Simulation summary

- Mn₃Pt₄In (I4/mmm, #139): MACE-MPA-0 (machine-learned potential) (remark: not the ground state) compression modulus 172 GPa
- W8Re (I4/mmm): DFT (r2SCAN) atomic volume 15.8 Å³ per atom
- MgCdS₂ (P3m1, #156): DFT (LDA) (remark: doubtful: it includes the strain energy of another functional's geometry) ΔE relative to the Pmc21 configuration 2.136 meV per atom
- Nb₂Re₂STe₇ (P3m1, #156): DFT (PBEsol) (remark: doubtful: it includes the strain energy of another functional's geometry) formation energy -0.13 eV per atom
- TiNbNiSi₃ (Amm2, #38): DFT (LDA) (remark: doubtful: it includes the strain energy of another functional's geometry) formation energy -0.52 eV per atom
- SiSn (I-4, #82), (001) plane strained biaxially by -1.6%: GW (G0W0@HSE06) theoretical direct band gap 1.336 eV
- Fe₂Pt₂PdNi₂ (C2/m, #12): BEEF-vdW theoretical VBM–CBM gap 0.00 eV
- Tl₂MnF₄ (I4/mmm, #139): DFT (PBEsol) conduction-band effective mass 0.45 mₑ
- TiNiCo₆ (P4/mmm, #123), ordered P4/mmm structure with 33% unlike-atom pairs: DFT (PBEsol) density ρ 8.819 g/cc, ⟨dNN⟩ 2.441 Å
- orthorhombic BeSiN2 (Pna21): DFT (PBEsol) conduction-band effective mass 0.47 mₑ
- Mn₇Ru (I4/mmm, #139): MACE-MPA-0 (machine-learned potential) (remark: not the ground state) atomic volume 11.7 Å³ per atom
- Co₅Si₃ (Cmmm, #65), at the lattice parameters of Co₅Ge₃: v2-sregTM magnetization M 0.14 μB/atom
- CrMn₃Ni₂ (Amm2, #38), pressurized to 4 GPa: mBEEF theoretical VBM–CBM gap 0.00 eV
- V4Ru8Ga3Si (Pmmm), -1% uniaxial strain along [010]: PET-OMat-S (machine-learned potential) atomic volume 13.5 Å³ per atom
- PbCdS₂ (P3m1, #156): rSCAN formation energy -0.61 eV per atom
- CrFeB₂ (Cmcm, #63): DFT (PBEsol) formation energy -0.43 eV per atom
- NbCoNO (P4/nmm, #129): hybrid DFT (HSE06) formation energy -0.52 eV per atom
- ZnTiGa₂ (P4/mmm, #123): DFT (r2SCAN) C13 65.47 GPa, C33 226.7 GPa, C44 69.44 GPa, ν (Hill average) 0.234, speed of sound (longitudinal, polycrystalline) 5.545 km/s, S-wave velocity of the polycrystalline material 3.265 km/s
- Tl₂PbZn₂S₄ (C2/m, #12): B3LYP theoretical direct band gap 2.600 eV
- Hg₂Cd₄S₃Se₃ (P3m1, #156): PET-MAD-S 1.6 (machine-learned potential) atomic volume 27.3 Å³ per atom
- Cr₄WC₄N (R-3m, #166): AM05 magnetization M 0.64 μB/atom
- SrPd₂Si₂ (P4/nmm, #129), +1.12% [001]/[110] shear strain: hybrid DFT (HSE06) density of states within about 0.2 eV of the Fermi energy 0.365 states/eV per atom
- W₂Co₃Ni₃ (R32, #155), (0001) plane strained biaxially by +0.75%: EAM (force field) E_strain 1.229 meV per atom, direction-averaged in-plane stress σip (positive for tension) 2.066 GPa
- Ti₃Pt (Cmcm, #63): DFT (PBEsol) atomic volume 16.3 Å³ per atom [measured: Ti3Pt (Pm-3n): volume 15.91 Å³/atom (diffraction)]
- Mn₂Co₄SiGe (P4/mmm, #123), (001) plane strained biaxially by -1%: DFT (r2SCAN) atomic volume 11.1 Å³ per atom
- Pb₃MgSe₄ (I4/mmm, #139): LAK formation energy -0.79 eV per atom
- carbon dioxide (P4₂/mnm, #136), pressurized to 6 GPa: LC-ωPBE theoretical direct band gap 15.21 eV
- TaCo (P4/mmm, #123), at the lattice parameters of TaPd: DFT (PBEsol) magnetization M 0.01 μB/atom
- CuGe₂As₃ (Imm2, #44): DFT (PBEsol) atomic volume 21.9 Å³ per atom
- Li₂SnP₂ (P-3m1, #164): hybrid DFT (HSE06) theoretical VBM–CBM gap 0.26 eV
- C₃H₅AuIN (P2₁/m, #11): rVV10 (remark: without LO-TO splitting) highest Γ-point phonon frequency 3038 cm^-1
- FePd₈Cu₂ (C2/m, #12): DFT (PBEsol) magnetization M 0.46 μB/atom